Calculated properties

Al2MgO4 spinel (Fd-3m, #227) / HSE / a-axis length 8.077 Å [experiment: a = 8.083 Å (face-centred cubic)]
B2 PdMn, substitutional Si on the Pd site, 1 in every 16 substituted / r²SCAN / a-axis length 3.105 Å / ⟨dNN⟩ (dopant site, 8-fold coordination) 2.669 Å / lattice volume change on a per-atom basis -0.339 %
β-InSe (P63/mmc) / r2SCAN+rVV10 / a-axis length 4.017 Å / c-axis length 16.93 Å [experiment: a = 4, c = 16.62 Å (powder, X-ray diffraction)]
InScTe3 (Cmc2_1, #36) / r2SCAN+rVV10 / a-axis length 4.285 Å / length of lattice vector b 21.82 Å / c-axis length 7.063 Å / mass per unit volume 5.458 g/cc / nearest-neighbor distance averaged over all atoms 2.807 Å / mean interlayer distance 10.91 Å
FeCs3Br5 (I4/mcm, #140), substitutional Te on the Br site (next to 1 Fe), 1 in every 20 substituted / HSE / a-axis length 9.894 Å / c-axis length 15.37 Å / mean dopant–nearest-neighbour distance 2.433 Å / lattice volume change on a per-atom basis 1.094 %
Ti2Ge (P-62m, #189) / r²SCAN / a-axis length 6.929 Å / c-axis length 3.516 Å / mass per unit volume 5.736 g/cc / nearest-neighbor distance averaged over all atoms 2.611 Å / shortest interatomic distance 2.512 Å
PtB (R-3m), Pd substituting for Pt, 1 in 14 / r²SCAN / a-axis length 3.067 Å / c-axis length 17.06 Å / ⟨dNN⟩ (dopant site, 4-fold coordination) 2.146 Å / lattice volume change on a per-atom basis -0.396 %
BaSr2AlO4F (I4/mcm) / r²SCAN / a-axis length 6.901 Å / c-axis length 11.21 Å
FrZnAs (P-6m2) / HSE / a-axis length 4.294 Å / c-axis length 6.041 Å / mass per unit volume 6.255 g/cc / nearest-neighbor distance averaged over all atoms 2.955 Å / shortest interatomic distance 2.479 Å
Sn2IrRhBa (I-4m2, #119), substitutional Sr on the Ba site, 1 in every 5 substituted / r²SCAN / a-axis length 4.477 Å / c-axis length 11.90 Å / ⟨dNN⟩ (dopant site, 16-fold coordination) 3.634 Å / lattice volume change on a per-atom basis -1.485 %
NbEuNaKO5 (P4/nmm, #129) / GGA-PBEsol / a-axis length 5.649 Å / c-axis length 8.220 Å
In4Pd3Pt (R3, #146), substitutional Cu on the Pd site, 1 in every 12 substituted / r²SCAN / a-axis length 7.403 Å / c-axis length 9.022 Å / ⟨dNN⟩ (dopant site, 13-fold coordination) 2.979 Å / lattice volume change on a per-atom basis -0.229 %
Al4Cu3Pt2 (P2/m, #10), substitutional Pd on the Cu site (next to 5 Al, 2 Cu and 3 Pt), 1 in every 12 substituted / r²SCAN / a-axis length 5.085 Å / length of lattice vector b 4.062 Å / c-axis length 6.834 Å / ⟨dNN⟩ (dopant site, 10-fold coordination) 2.665 Å / lattice volume change on a per-atom basis 0.424 %
AuCs2As (Cmcm, #63) / r²SCAN / a-axis length 11.14 Å / length of lattice vector b 7.818 Å / c-axis length 6.797 Å
GaIn2BAs4 (Pm, #6), substitutional Te on the As site (site 7 of 8), 1 in every 16 substituted / r²SCAN / a-axis length 7.050 Å / length of lattice vector b 4.044 Å / c-axis length 13.38 Å / ⟨dNN⟩ (dopant site, 4-fold coordination) 2.809 Å / lattice volume change on a per-atom basis 2.289 %
Al6Fe5 (C2/m, #12), substitutional Ni on the Fe site (8-fold site), 1 in every 15 substituted / GGA-PBEsol / a-axis length 7.008 Å / length of lattice vector b 11.94 Å / c-axis length 3.989 Å / ⟨dNN⟩ (dopant site, 8-fold coordination) 2.454 Å / lattice volume change on a per-atom basis -0.429 %